formula  symmetry  system  method  remark  result  observed
C4 Mo1 Si2 Ti1  P3m1, trigonal  at 4 gigapascals  hybrid DFT (HSE06)  -  volume 11.4 Å³ per atom  -
Hf1 N2 O1 Zr1  I4mm, tetragonal  +0.5% strain applied along the [110] axis  mBJ  -  calculated smallest direct gap 2.925 eV  -
Ag1 Ga5 Zr1  P4/mmm, tetragonal  -  PET-OMat-S (machine-learned potential)  -  shear modulus (Hill average) 19.71 GPa; Young's modulus (Hill average) 54.43 GPa; elastic constant C11 108.9 GPa; elastic constant C12 42.77 GPa; elastic constant C13 70.79 GPa; elastic constant C33 105.8 GPa  -
Cl2 K4 O1  I4/mmm, tetragonal  -  DD-RSH-CAM  -  calculated smallest direct gap 4.428 eV  -
B1 Ga2 In1 P4  Pm, monoclinic  -  hybrid DFT (HSE06)  -  volume 19.2 Å³ per atom  -
F6 K1 Rh1  R-3, rhombohedral  at 10 gigapascals  PET-OMat-S (machine-learned potential)  -  volume 12.0 Å³ per atom  -
Mo1 Pt3  P6₃/mmc, hexagonal  -  DFT (PBEsol)  -  density of states within about 0.2 eV of the Fermi level 0.708 states/eV per atom  -
wolframite-type MgMoO₄  -  at 6 gigapascals  MACE-MPA-0 (machine-learned potential)  -  volume 10.9 Å³ per atom  MgMoO4 (C2/m) at ambient pressure: volume = 13.23 Å³/atom (293 K, diffraction)
C1 Ge2 Si1 Sn4  Amm2, orthorhombic  -  r2SCAN+SOC  doubtful: the cell and its end members may not have kept one structure  energy of mixing from Ge2Si5C and Ge2Sn5C in the Amm2 structure 8.286 meV/atom  -
As1 Si1  I4mm, tetragonal  in the GeAs lattice  DFT (PBEsol)  -  lowest optical phonon at the zone centre (negative if imaginary) 179.0 cm⁻¹; resistivity from phonons at 300 K (in the basal plane) 6.652 μΩ cm; resistivity from phonons at 300 K (along c) 44.65 μΩ cm; electron-phonon coupling constant λ 0.435; electrons' mean free path at 300 K 12.87 nm  -
Ga5P2As3  C2  -  SevenNet-0 (machine-learned potential)  -  formation energy -0.38 eV per atom  -
ScV2Ga4  I4/mmm  -  DFT (PBEsol)  -  resistivity from phonons at 300 K (in the basal plane) 30.21 μΩ cm; resistivity from phonons at 300 K (along c) 23.83 μΩ cm; electron-phonon coupling constant λ 0.273; electrons' mean free path at 300 K 6.503 nm  -